PBEsol gives Hg2STe (P3m1) (on the lattice of Cd2STe) a bulk modulus of 53 GPa.
PET-OMAD-S+D3(BJ) (machine-learned potential) predicts that GaP has a bulk modulus of 84 GPa. Experiment gives GaP (F-43m) a bulk modulus of 89 GPa (cubic).
WC predicts that Cu has a bulk modulus of 179 GPa. In the lab, it shows a bulk modulus of 140 GPa (fcc).
PET-MAD-S 1.6 (machine-learned potential) predicts that Si5Sn (No. 156) has a bulk modulus of 76 GPa.
PET-OMat-S (machine-learned potential) predicts that FePrS3 (No. 221) has a bulk modulus of 85 GPa.
MACE-MPA-0 (machine-learned potential) predicts that W3MoSi8 (P2/m) has a bulk modulus of 294 GPa.
PET-OMAD-S (machine-learned potential) gives AsSc (No. 225) (fixed ScP cell) a bulk modulus of 126 GPa.
SevenNet-0 (machine-learned potential) predicts that O4SiTi (No. 65) has a bulk modulus of 240 GPa.
PET-OMat-S (machine-learned potential) gives Fe2MnNi7Pd2 (No. 99) a bulk modulus of 164 GPa.
PET-MAD-S 1.6 (machine-learned potential) gives Mo3N4Ta (No. 10) a bulk modulus of 283 GPa.
MACE-MPA-0 (machine-learned potential) gives GaIn2O6Y (No. 146) a bulk modulus of 156 GPa.
EAM (force field) predicts that PtCu4Al2 (R3m) has a bulk modulus of 98 GPa.
MACE-MPA-0 (machine-learned potential) predicts that Cu3Pd3Sb2 (I-4m2) has a bulk modulus of 114 GPa.
PET-OMAD-S (machine-learned potential) predicts that N6Ta5V (No. 8) has a bulk modulus of 295 GPa.
LDA predicts that zinc-blende HgS has a bulk modulus of 67 GPa. When HgS (P3221) is measured, the bulk modulus is 19.4 GPa (powder, high-pressure X-ray diffraction to 20 GPa).
PBEsol predicts that B2 NiAl (Pm-3m) (remark: doubtful) has a bulk modulus of 174 GPa. As measured, it has a bulk modulus of 158 GPa.